DFT results

Task: estimate the r2SCAN+D4 result for Al5In2Sb4As3 [R3m, No. 160].
Answer: cell volume per atom 28 A^3/atom

Task: estimate the r2SCAN meta-GGA result for ordered Sn0.5Ge1.5C [P3m1, No. 156] ((0001) plane strained biaxially by +1.6%).
Answer: cell volume per atom 17 A^3/atom

Task: estimate the r2SCAN+D3(BJ) result for 1T-VS2 [P-3m1].
Answer: cell volume per atom 17 A^3/atom

Task: estimate the r2SCAN meta-GGA result for Al6In2AgZn [Amm2, No. 38].
Answer: cell volume per atom 19 A^3/atom

Q: What does GGA-PBEsol give for BaMgO2 [P3121]?
A: The cell volume per atom is 17 A^3/atom.

Q: What does GGA-PBEsol give for RhIr4Al5 [P4/mmm]?
A: The cell volume per atom is 13 A^3/atom.

Task: estimate the MACE-MPA-0 (machine-learned potential) result for CaRuO4 [I41/a] (-1% biaxial strain in the (001) plane).
Answer: cell volume per atom 13 A^3/atom

Q: What does vdW-DF-cx give for Ga2InLuN4 [I-4, No. 82]?
A: The cell volume per atom is 14 A^3/atom.

Q: What does PET-OMat-S (machine-learned potential) give for monoclinic nickel diphosphide ((010) plane strained biaxially by -1.5%)?
A: The cell volume per atom is 15 A^3/atom.
Measurements on unstrained NiP2 (C2/c) find a volume of 14.50 Å³/atom (diffraction).

Q: What does MACE-MPA-0 (machine-learned potential) give for ZnRuNbHf [I4/mmm, No. 139] (remark: doubtful: it relaxed to a cell whose proportions differ from the given one's by over 8%)?
A: The cell volume per atom is 17 A^3/atom.

Q: What does r2SCAN meta-GGA give for ordered Ba2PI0.5Br0.5 [P2/m, No. 10]?
A: The cell volume per atom is 39 A^3/atom.

Task: estimate the HSE06 hybrid DFT result for TiPt6Pd [P4/mmm].
Answer: cell volume per atom 15 A^3/atom

Q: What does r2SCAN meta-GGA give for PdHfGeSi [Pmn21, No. 31]?
A: The cell volume per atom is 17 A^3/atom.

Q: What does GGA-PBEsol give for AuRb2Br [Fm-3m, No. 225]?
A: The cell volume per atom is 34 A^3/atom.

Task: estimate the r2SCAN+SOC result for W3Ta3N4 [P4mm, No. 99].
Answer: cell volume per atom 12 A^3/atom

Q: What does PET-OMat-S (machine-learned potential) give for ordered PbGeS0.5Te1.5 [R3m, No. 160] ((0001) plane strained biaxially by +2.4%)?
A: The cell volume per atom is 31 A^3/atom.

Q: What does GGA-PBEsol give for CdAlPSe [R3m]?
A: The cell volume per atom is 24 A^3/atom.

Q: What does r2SCAN+SOC give for Nb3Ta2HfN6 [P-6m2, No. 187]?
A: The cell volume per atom is 11 A^3/atom.

Q: What does GGA-PBEsol give for Ti4ZnInN2 [P-6m2] (-1% uniaxial strain along [1-100])?
A: The cell volume per atom is 13 A^3/atom.

Q: What does GGA-PBEsol give for Ca2FeO3 [P-3m1]?
A: The cell volume per atom is 12 A^3/atom.

Q: What does GGA-PBEsol give for In2HgSrGe [I4mm, No. 107]?
A: The cell volume per atom is 26 A^3/atom.

Task: estimate the MACE-MPA-0 (machine-learned potential) result for YK2O6I [Fm-3m, No. 225].
Answer: cell volume per atom 15 A^3/atom

Task: estimate the PET-OMat-S (machine-learned potential) result for calcium difluoride (CaF2) [Fm-3m, No. 225] (-1.5% [110] uniaxial strain).
Answer: cell volume per atom 14 A^3/atom
When unstrained CaF2 (Fm-3m) is measured, the volume is 13.59 Å³/atom (diffraction).

Task: estimate the SevenNet-l3i5+D3(BJ) (machine-learned potential) result for elemental fluorine (F) [R-3m, No. 166] (at 1 gigapascals).
Answer: cell volume per atom 14 A^3/atom